Computed values

crystal; symmetry; case; method; remark; result; measured
CdMgS2; P-6m2; -; rVV10; -; "mass per unit volume 3.094 g/cm^3; avg. NN distance rNN 2.454 angstrom; lattice parameter along the a axis 4.223 angstrom; lattice parameter c 13.96 angstrom; average distance from the Mg site to its 3 nearest neighbors 2.452 angstrom"; -
MgTe; Fm-3m; -; DFT-PBE; -; mean atomic volume 26.6 Å3/atom; MgTe (P63mc): volume 33.00 Å³/atom (diffraction)
MgTiS₃; P4mm; -; r2SCAN+D3(BJ); -; calculated smallest direct gap 1.749 eV; -
AlB₂N₃; Cm; -; rev-vdW-DF2; -; "lattice parameter along the a axis 5.764 angstrom; b lattice parameter 2.641 angstrom; lattice parameter c 7.036 angstrom; mass per unit volume 2.873 g/cm^3; avg. NN distance rNN 1.543 angstrom; ∠(a, c) of the conventional cell 102.1 °"; -
NiSi2; Fm-3m; -3% uniaxial strain along [110]; DFT-r2SCAN; -; calculated E_gap 0.00 eV; -
SnPbSe2; -; sheet; GLLB-SC; -; calculated E_gap 1.90 eV; -
rock salt NaH; -; (001) plane strained biaxially by +2%, remaining dimensions unchanged; DFT-PBE; without LO-TO splitting; maximum zone-center phonon frequency (no LO-TO splitting) 500 cm^-1; unstrained NaH (Fm-3m): highest zone-centre phonon 500.3 cm⁻¹ (powder, zone-centre TO phonon)
NiPt; Pm-3m; at 1.5 GPa; DFT-r2SCAN; doubtful: it includes the strain energy of another functional's geometry; H − H(CuPt-type) 92.34 meV atom⁻¹; -
GeSi2O6; C2; -; LAK; doubtful; directionally averaged hole effective mass (harmonic mean) 3.402 mₑ; -
Al₃PAs₂; P3m1; -; DFT-PBEsol; -; incompressibility 77 GPa; -
ScGaAlN₃; Imm2; -; DFT (LDA); -; mean atomic volume 9.5 Å3/atom; -
CsRbMgSe₂; P-4m2; -; DFT-PBEsol; -; incompressibility 24 GPa; -
ordered PbHf₀.₅Ti₀.₅O₃; Pmm2; (001) plane strained biaxially by +0.5%; DFT-PBEsol; without LO-TO splitting; maximum zone-center phonon frequency (no LO-TO splitting) 711 cm^-1; -
TiGeSi; C2/c; (001) plane strained biaxially by -1.6%; BLYP; -; mean atomic volume 15.9 Å3/atom; -
VNbO4; Cmmm; -; DFT-PBEsol; -; mean atomic volume 10.8 Å3/atom; -
CaCN₂; R-3m; under uniaxial strain of -1.2% in the [11-20] direction; HSE06@PBE; -; calculated smallest direct gap 5.470 eV; -